At the r2SCAN level, LiMgPdSn-type MnFeCoGe shows a net magnetization of 1.03 T and a Fermi-level spin polarization of 81 %. In experiments on MnFeCoGe (F-43m), the saturation moment per atom is 1.02 μB (polycrystal, 5 K, saturation magnetisation).